DFT results

NiSe2 (space group P63mc) | rVV10 | bulk modulus: 56 GPa
TaCo₃Al₂ (space group P4/mmm, no. 123) | PBEsol | density of states within about 0.2 eV of the Fermi level: 0.515 states/eV per atom | shear modulus (Hill average): 113.7 GPa | Young's modulus (Hill average): 289.1 GPa | elastic constant C11: 345.8 GPa | elastic constant C12: 139.1 GPa | elastic constant C13: 147.7 GPa
Sc2OS2 (space group P4/nmm) | PBEsol | volume: 16.8 Å³/atom
Ta2Pt3S6Se4 (space group P3m1) | OFR2 | computed band gap: 0.00 eV
RbErS₂ (space group R3̄m, no. 166), under an applied pressure of 2 GPa | MACE-MPA-0+D3(BJ) (machine-learned potential) | volume: 25.2 Å³/atom; vs observed: RbErS2 (R-3m) at ambient pressure: volume 26.67 Å³/atom (293 K, diffraction)
Ca2Sc3Se6 (space group C2/m), on the lattice of Ca2Sc3S6 | HSE06 | computed band gap: 0.00 eV
C₅H₄N₂O₃S₂ (space group P1̄, no. 2), under an applied pressure of 4 GPa | r²SCAN+rVV10 | volume: 9.4 Å³/atom; vs observed: C5H4N2O3S2 (P-1) at ambient pressure: volume 11.38 Å³/atom (293 K, diffraction)
Pb2Bi2S3Po2 (space group P-3m1) | optB88-vdW | volume: 30.5 Å³/atom
super-tetragonal BiFeO₃ | r²SCAN+rVV10 | mean electron mass: 1.75 m_e
NdRu2AsP (space group I4mm) | PBEsol (remark: doubtful) | lattice constant c: 10.15 Å
MgScAl6 (space group P4/mmm), +1% biaxial strain in the (001) plane, other dimensions held | PBEsol | density of states within about 0.2 eV of the Fermi level: 0.430 states/eV per atom | energy relative to the unstrained cell: 2.120 meV/atom | mean in-plane stress, positive in tension: 1.826 GPa
C₁₄H₄Se₁₂ (space group P1̄, no. 2) | rVV10 | hole mass (harmonic mean over directions): 1.201 m_e
Nb4W2PtCu (space group R-3m) | PBEsol | density of states within about 0.2 eV of the Fermi level: 1.034 states/eV per atom | shear modulus (Hill average): 56.90 GPa | Young's modulus (Hill average): 157.5 GPa | elastic constant C11: 326.1 GPa | elastic constant C12: 185.5 GPa | elastic constant C13: 166.5 GPa
ZrSn₂PtSe₈ (space group P2/m, no. 10), under an applied pressure of 4 GPa | BEEF-vdW | volume: 24.0 Å³/atom
Rb2Sc2Bi2Te (space group I4/mmm) | PBEsol+SOC | density of states within about 0.2 eV of the Fermi level: 0.311 states/eV per atom
ordered Ba₀.₅Sr₀.₅TiO₃ (space group Pmm2, no. 25) | r2SCAN | computed band gap: 2.49 eV; vs observed: Ba0.5Sr0.5TiO3 (alloy, Pm-3m): optical gap 3.2 eV (film, spin-coated at 8000 rpm on Si(100), annealed 850 C, reflectance Tauc plot)
ordered YNi₄Si₀.₅Ge₀.₅ (space group Immm, no. 71) | PET-MAD-S 1.6 (machine-learned potential) | volume: 13.5 Å³/atom
Na₂SiMoN₄ (space group I4̄, no. 82) | HISS (remark: doubtful) | hole mass (harmonic mean over directions): 1.958 m_e
Zr₂In (space group Cmcm, no. 63) | LDA | density of states within about 0.2 eV of the Fermi level: 0.933 states/eV per atom
PdO₂F (space group C222₁, no. 20), (010) in-plane biaxial strain of -1.5% | LDA | computed band gap: 0.00 eV
Cd₃Hg₂ZnSe₆ (space group P3m1, no. 156) | PBEsol | elastic constant C44: 13.40 GPa | Poisson's ratio (Hill average): 0.368 | longitudinal speed of sound in a polycrystal: 3.379 km/s | transverse speed of sound in a polycrystal: 1.542 km/s | elastic Debye temperature: 171.6 K
Ag2SbOF5 (space group Imm2) | DD-PBE0 | computed band gap: 5.42 eV
FeCuGa₂ (space group P4/mmm, no. 123) | v2-sregTM | density of states within about 0.2 eV of the Fermi level: 0.483 states/eV per atom | mean Fermi velocity: 4.917 10⁵ m/s | spin polarisation near the Fermi level: -27.71 % | largest spin moment on one atom: 1.522 μB
In₂S₂Te (space group Immm, no. 71) | WC | lowest optical phonon at the zone centre (negative if imaginary): -44.76 cm⁻¹